Calculated properties

Formula & Symmetry & Case & Theory & Remark & Result & measured \\
\hline
GeSiC2 & P-6m2 & - & GFN1-xTB (tight binding) & doubtful: it relaxed to a cell whose proportions differ from the given one's by over 8% & calculated E$_g$ 1.78 eV & - \\
monoclinic PbS$_2$Sn & P2$_1$/c & - & LDA & - & hole eff. mass (directional harmonic avg.) 0.262 m_0 & - \\
monoclinic Ir$_2$NiPtSi$_4$ & Pm & - & PET-OMat-S (machine-learned potential) & - & atomic volume 14.3 Å³/atom & - \\
AgGaOTe & R3m & - & PBE & doubtful: it includes the strain energy of another functional's geometry & formation energy from the elements -0.33 eV per atom & - \\
monoclinic B$_2$InN$_3$ & Cm & - & PET-OMAD-S (machine-learned potential) & - & Voigt–Reuss–Hill shear modulus 64.08 GPa; Hill Young's modulus E$_H$ 169.2 GPa & - \\
tetragonal BrCl$_2$K$_3$ & I4/mmm & +3% uniaxial strain along [110] & PBEsol & - & strain energy per atom 2.853 meV atom⁻¹; uniaxial stress (tension positive) 0.948 GPa & - \\
orthorhombic Ba$_2$InSe$_5$Y & Cmc2$_1$ & - & r2SCAN & - & electron effective mass 0.25 m_0 & - \\
hexagonal AsAuBa & P6$_3$/mmc & - & SCAN & doubtful: it includes the strain energy of another functional's geometry & formation energy from the elements -1.15 eV per atom & - \\
YScAl2N4 & Pmmm & - & r2SCAN & - & calculated E$_g$ 1.22 eV & - \\
rhombohedral AlFeO$_3$ & R32 & at 6 GPa & PBEsol & - & highest spin moment of any atom 3.305 μ_B & - \\
hexagonal CCrNRu & P6$_3$mc & - & SevenNet-l3i5 (machine-learned potential) & without LO-TO splitting & highest-frequency Γ mode without LO–TO splitting 673 1/cm & - \\
wurtzite cadmium oxide & - & - & r2SCAN & - & atomic volume 16.5 Å³/atom & CdO (Fm-3m): volume 12.94 Å³/atom (diffraction) \\
Sr2HfSnO6 & I4/m & - & PBEsol & - & calculated E$_g$ 4.14 eV & - \\
rhombohedral NaSbTe$_2$ & R$\bar{3}$m & - & PBEsol & - & atomic volume 30.9 Å³/atom & - \\
In3GaTe4 & P3m1 & - & LDA & doubtful: it includes the strain energy of another functional's geometry & formation energy from the elements -0.30 eV per atom & - \\
hexagonal cesium magnesium iodide & P6$_3$/mmc & - & PBE & - & electron effective mass 0.63 m_0 & - \\
hexagonal CrHfN$_2$ & P$\bar{6}$m2 & - & PBEsol & without LO-TO splitting & highest-frequency Γ mode without LO–TO splitting 661 1/cm & - \\
orthorhombic Cu$_7$MnSb$_4$ & Amm2 & - & PET-OMat-S (machine-learned potential) & - & Voigt–Reuss–Hill shear modulus 35.59 GPa; Hill Young's modulus E$_H$ 94.71 GPa & - \\
rhombohedral LiNb$_2$O$_6$Rb & R32 & - & HSE06@PBE & - & calculated E$_g$ (direct) 3.541 eV & - \\
monoclinic HfO$_5$W & Pm & -1% biaxial strain in the (010) plane & PBEsol & - & lattice constant a 3.840 Å; b-axis lattice constant 3.797 Å; lattice parameter c 6.479 Å; calculated density 7.864 g/cm³; mean NN distance 1.891 Å; min. W–1NN distance 1.785 Å & - \\
CdZn2Ga2O6 & R3m & - & PBE & - & atomic volume 12.2 Å³/atom & - \\
trigonal Co$_2$NiPdSn$_4$ & P$\bar{3}$m1 & - & r2SCAN & - & density of states within about 0.2 eV of the Fermi energy 0.551 states/eV per atom & - \\
HfVNbN3 & Imm2 & at 16 GPa & PBEsol & - & lattice constant a 3.006 Å; b-axis lattice constant 4.264 Å; lattice parameter c 9.143 Å; calculated density 10.32 g/cm³; mean NN distance 2.088 Å; average distance from the V site to its 6 nearest neighbors 2.117 Å & - \\
rhombohedral HgSTeZn & R3m & - & PBE & - & density of states within about 0.2 eV of the Fermi energy 0.057 states/eV per atom & - \\
ScGaAlN3 & P3m1 & - & MACE-MPA-0 (machine-learned potential) & without LO-TO splitting & highest-frequency Γ mode without LO–TO splitting 668 1/cm & - \\
delafossite CuO$_2$Rh & R$\bar{3}$m & +2.4% biaxial strain in the (0001) plane & PBE & - & calculated E$_g$ (direct) 1.096 eV & - \\
cubic Li$_2$PbSn & Fm$\bar{3}$m & - & LDA & without LO-TO splitting & highest-frequency Γ mode without LO–TO splitting 270 1/cm & - \\
orthorhombic AlIn$_2$N$_3$ & Cmc2$_1$ & -0.8% biaxial strain in the (100) plane & PBE & - & atomic volume 13.9 Å³/atom & - \\
orthorhombic Mo$_5$W$_3$ & Cmm2 & - & EAM (force field) & - & Voigt–Reuss–Hill shear modulus 136.5 GPa; Hill Young's modulus E$_H$ 353.0 GPa; Poisson's ratio (Hill) 0.293; polycrystalline longitudinal sound velocity 5.858 km s⁻¹; transverse sound velocity v$_t$ of the polycrystalline aggregate 3.170 km s⁻¹; Debye temperature (elastic) 420.1 K & - \\
bismuth triiodide & - & two-dimensional (2D) nanosheet & PBE & - & mean NN distance 3.120 Å; vertical height h between the lowest and highest atoms 3.646 Å; lattice constant a 7.831 Å; average distance from the Bi site to its 6 nearest neighbors 3.120 Å & - \\
zinc-blende InP & F-43m & - & GW (G0W0 from LDA) & - & calculated E$_g$ (direct) 1.039 eV & band gap 1.42 eV (zincblende) \\
tetragonal Se$_3$Te & P4/mmm & +0.8% uniaxial strain along [001] & r2SCAN & - & lattice constant a 5.772 Å; lattice parameter c 2.995 Å; calculated density 6.067 g/cm³; mean NN distance 2.886 Å; min. Se–1NN distance 2.886 Å; maximum distance from Se to its first-shell neighbors 2.995 Å & - \\